Compound	Space group	System	Theory	Remark	Result	measured
orthorhombic cobalt silicide Co3Si	Cmcm, no. 63	-	OFR2	doubtful: it includes the strain energy of another functional's geometry	formation energy -0.32 eV per atom	-
orthorhombic AuNCO	Cmcm, no. 63	-	rVV10	-	wavenumber of the lowest-lying optical phonon at the Brillouin zone centre (negative if imaginary) 25.08 cm-1	-
Heusler TiCo2Sn	Fm-3m	-	LDA	doubtful	average volume per atom 13.2 Å^3/atom	volume 14.02 Å³/atom (diffraction)
tetragonal MnFe2Sn intermetallic	P4/mmm, no. 123	-	OFR2	doubtful: it includes the strain energy of another functional's geometry	formation energy 0.14 eV per atom	-
tetragonal Sc4FeAl3 intermetallic	P4/mmm, no. 123	-	OFR2	-	formation energy -0.40 eV per atom	-
monoclinic RuMoTa4C2N4	Cm, no. 8	+1.5% biaxial strain in the (001) plane	optPBE-vdW	doubtful: the cells may differ in a second way, such as a distortion that only some of them made, so their differences needn't come from the stated change	average volume per atom 11.9 Å^3/atom	-
IrCo2	P-3m1	-	PBEsol	-	a-axis lattice constant 2.598 angstrom; c 6.130 angstrom; crystallographic density Dx 14.37 g/cm³; ⟨dNN⟩ 2.483 angstrom; shortest center-to-vertex distance in the Ir coordination polyhedron 2.587 angstrom; longest Ir bond length in the first coordination shell 2.598 angstrom	-
rhombohedral CB4Cl6O	R3m, no. 160	-	rev-vdW-DF2	doubtful	directionally averaged hole effective mass (harmonic mean) 5.583 m_0	-
Ca4MgTe4S	Immm	-	PET-MAD-S 1.6 (machine-learned potential)	-	formation energy -1.82 eV per atom	-
triclinic gallium tantalate (GaTaO4)	P1, no. 1	-	PBEsol	-	formation energy -2.46 eV per atom	-
hexagonal iridium telluride Ir2Te	P63/mmc, no. 194	-	PBEsol	-	formation energy 0.35 eV per atom	-
LiNCO	R-3	-	evGW0@PBEsol	-	calculated smallest valence-to-conduction band gap at the same k-point 8.621 eV	-